{"formula": "BaCuAs", "sg": "#109", "xc": "HISS", "calculated direct band gap [eV]": 0.997}
{"formula": "YNbO4", "sg": "#13", "case": "(010) surface, 5.4 Å film", "xc": "DFT (r2SCAN)", "calculated direct band gap [eV]": 4.444, "expt.": "bulk YNbO4 (monoclinic fergusonite, C2/c): band gap 4.55 eV (powder, UV-vis diffuse reflectance)"}
{"formula": "Cs2PdSb2", "sg": "Cmcm", "case": "(010) surface, 15.1 Å film", "xc": "hybrid DFT (HSE06)", "remark": "doubtful: the k-points may have missed a band edge, or a crossing of bands", "calculated direct band gap [eV]": 1.650}
{"formula": "Sb2SeTe2", "sg": "#2", "case": "sheet, 1 layer", "xc": "HSE06+D3", "calculated direct band gap [eV]": 1.172, "expt.": "bulk Sb2SeTe2 (alloy, R-3m): band gap 0.42 eV (98 K, FTIR)"}
{"formula": "CaPb4S5", "sg": "#71", "xc": "hybrid DFT (HSE06)", "calculated direct band gap [eV]": 1.435, "directionally averaged hole effective mass (harmonic mean) [m₀]": 0.224}
{"formula": "BaSrNCl", "sg": "#160", "case": "(11-20) surface, 11.8 Å film", "xc": "HSE12s", "calculated direct band gap [eV]": 1.635}
{"formula": "monoclinic NaSbS2", "xc": "hybrid DFT (HSE06)", "calculated direct band gap [eV]": 1.648, "expt.": "NaSbS2 (alloy, Fm-3m): smallest direct gap 2.0 eV (film, optical absorption)"}
{"formula": "In3Al2PSb4", "sg": "#160", "case": "(11-20) surface, 6.6 Å film", "xc": "DFT (r2SCAN)", "calculated direct band gap [eV]": 0.661}
{"formula": "CsCaSbBr6", "sg": "#149", "case": "(11-20) surface, 3.7 Å film", "xc": "HISS", "calculated direct band gap [eV]": 3.150}
{"formula": "Al2AsBi", "sg": "#122", "xc": "hybrid DFT (HSE06)", "calculated direct band gap [eV]": 1.349}
{"formula": "B3N2P", "sg": "#119", "case": "(100) surface, 5.5 Å film", "xc": "HISS", "calculated direct band gap [eV]": 2.880}
{"formula": "CdPbAsP", "sg": "#9", "case": "(010) surface, 12.9 Å film", "xc": "r2SCAN+rVV10", "calculated direct band gap [eV]": 0.393}
{"formula": "wurtzite CdO", "case": "(11-20) surface, 9.1 Å film", "xc": "PBEsol+D3", "calculated direct band gap [eV]": 0.654, "expt.": "bulk CdO (rocksalt, Fm-3m): smallest direct gap 2.3 eV (optical band gap)"}
{"formula": "Sb2OS2", "sg": "#36", "case": "(100) surface, 5.8 Å film", "xc": "HISS+SOC", "remark": "doubtful: the cells may differ in a second way, such as a distortion that only some of them made, so their differences needn't come from the stated change", "calculated direct band gap [eV]": 1.797}
{"formula": "In3SeF7", "sg": "#156", "xc": "HISS", "calculated direct band gap [eV]": 4.636}
{"formula": "Al2NP", "sg": "#8", "xc": "r2SCAN+D4", "calculated direct band gap [eV]": 0.535}
{"formula": "ScBi3Se6", "sg": "P21/m", "case": "(010) surface, 6.0 Å film", "xc": "hybrid DFT (HSE06)", "calculated direct band gap [eV]": 1.474}
{"formula": "SiSn", "sg": "#95", "case": "(001) surface, 8.9 Å film, hydrogen-capped", "xc": "GW (G0W0@r2SCAN)", "calculated direct band gap [eV]": 2.250}
{"formula": "NbVO5", "sg": "#11", "xc": "hybrid DFT (HSE06)", "calculated direct band gap [eV]": 3.827}
{"formula": "alpha-PbO2", "sg": "Pbcn", "case": "(010) surface, 14.8 Å film", "xc": "hybrid DFT (HSE06)", "calculated direct band gap [eV]": 1.122}
{"formula": "Li3TaO4", "sg": "C2/m", "case": "(010) surface, 6.1 Å film", "xc": "hybrid DFT (HSE06)", "calculated direct band gap [eV]": 6.178, "expt.": "bulk Li3TaO4 (alloy, Fm-3m): smallest direct gap 4.95 eV (diffuse reflectance)"}
{"formula": "Na2ZrCl6", "sg": "#148", "case": "sheet, 3 layers", "xc": "r2SCAN+D3(BJ)-ATM", "calculated direct band gap [eV]": 4.207}
{"formula": "CsRb4F5", "sg": "#12", "case": "(100) surface, 5.8 Å film", "xc": "hybrid DFT (HSE06)", "calculated direct band gap [eV]": 5.003}
{"formula": "CaGeO3 perovskite", "sg": "Pnma", "case": "(001) surface, 5.3 Å film", "xc": "hybrid DFT (HSE06)", "calculated direct band gap [eV]": 4.064}
{"formula": "TaVO5", "sg": "P4/n", "case": "(100) surface, 10.2 Å film", "xc": "MS1", "remark": "doubtful: the cell's symmetry or starting geometry may have kept it from a lower structure", "calculated direct band gap [eV]": 2.068}
{"formula": "Sr4CaO5", "sg": "I4/m", "case": "(110) surface, 5.6 Å film", "xc": "r2SCAN+D4", "calculated direct band gap [eV]": 2.374}
{"formula": "monazite-type SrSeO4", "xc": "HSE12s", "calculated direct band gap [eV]": 6.537}
{"formula": "Cd2HgTe3", "sg": "#44", "xc": "r2SCAN+D3(BJ)-ATM", "calculated direct band gap [eV]": 0.618}
{"formula": "Al2SSe2", "sg": "#44", "case": "(110) surface, 10.8 Å film", "xc": "DFT (PBEsol)", "calculated direct band gap [eV]": 2.152}
{"formula": "Ga6Te2Se3S", "sg": "#8", "case": "sheet, 1 layer", "xc": "SCAN+rVV10", "calculated direct band gap [eV]": 2.083}
{"formula": "Cd4HgTe5", "sg": "#8", "case": "(010) surface, 6.9 Å film", "xc": "hybrid DFT (HSE06)", "calculated direct band gap [eV]": 2.039, "expt.": "bulk Cd4HgTe5 (alloy, F-43m): band gap 1.05 eV (300 K, optical transmission)"}
{"formula": "InB3N4", "sg": "#156", "case": "(11-20) surface, 5.5 Å film", "xc": "hybrid DFT (HSE06)", "remark": "doubtful: the cells may differ in a second way, such as a distortion that only some of them made, so their differences needn't come from the stated change", "calculated direct band gap [eV]": 1.957}